First-principles data

r²SCAN+rVV10 predicts that BaSrMgAsP [Cmc21] has an average volume per atom of 29.1 Å³/atom.
r²SCAN+rVV10 predicts that Rb$_3$Pu$_3$SnTe$_8$ [R-3m] has an average volume per atom of 40.0 Å³/atom.
DFT-r2SCAN predicts that Ba$_2$CaPt$_4$Ga$_3$ [P-4m2] has an average volume per atom of 22.3 Å³/atom.
DFT-r2SCAN predicts that Ti$_4$SiP [P4/mcc] has an average volume per atom of 15.0 Å³/atom.
r²SCAN+U predicts that Ba$_2$AlUO$_6$ [Fm-3m] has an average volume per atom of 14.0 Å³/atom.
DFT-r2SCAN predicts that Hf$_4$AuSb [C2/m] has an average volume per atom of 21.0 Å³/atom.
r²SCAN+rVV10 predicts that C$_{16}$H$_9$ClO$_4$ [P-1] has an average volume per atom of 10.1 Å³/atom.
r²SCAN+rVV10 predicts that Cs$_3$Ce$_2$YS$_6$ [C2/m] has an average volume per atom of 30.5 Å³/atom.
DFT-r2SCAN gives SrHF [P4/nmm] an average volume per atom of 16.4 Å³/atom.
r²SCAN+U gives Ca4FeAl5Si6O24(OH)2 [Pm] an average volume per atom of 10.4 Å³/atom.
DFT-r2SCAN gives Ni$_6$Rh$_2$Zn [C2/m] an average volume per atom of 11.6 Å³/atom.
r²SCAN+rVV10 gives Ba$_4$PdSI$_2$ [P2/m] an average volume per atom of 38.6 Å³/atom.
DFT-r2SCAN gives Ca5Sn2Sb [I4/mcm] an average volume per atom of 31.2 Å³/atom.
DFT-r2SCAN gives LaZn$_4$ [I4/mmm] an average volume per atom of 19.4 Å³/atom. When LaZn4 (Cmcm) is measured, the volume is 20.01 Å³/atom (296 K, diffraction).
r²SCAN+rVV10 gives Cs$_3$In$_2$H$_4$ [C2/c] an average volume per atom of 30.2 Å³/atom.
DFT-r2SCAN predicts that BaAu$_2$O$_2$ [I4$_1$/amd] has an average volume per atom of 19.1 Å³/atom.
DFT-r2SCAN gives Cr2Rh9Zn [P4/mmm] an average volume per atom of 13.6 Å³/atom.
DFT-r2SCAN predicts that FrSb(AsO4)2 [P-3] has an average volume per atom of 17.5 Å³/atom.
r²SCAN+U predicts that Ba$_2$Cu$_2$Te$_4$O$_{11}$Br$_2$ [P-1] has an average volume per atom of 17.9 Å³/atom.
DFT-r2SCAN predicts that YPtAl$_2$ [Cmcm] has an average volume per atom of 19.0 Å³/atom.
DFT-r2SCAN predicts that EuHfS$_3$ [Pnma] has an average volume per atom of 22.6 Å³/atom.
DFT-r2SCAN gives A15 Ti$_3$Pd an average volume per atom of 16.1 Å³/atom.
DFT-r2SCAN predicts that Ca$_2$RuSn$_2$ [C2/m] has an average volume per atom of 25.7 Å³/atom.
DFT-r2SCAN gives HfZrNi$_2$Ge$_4$ [P4mm] an average volume per atom of 16.0 Å³/atom.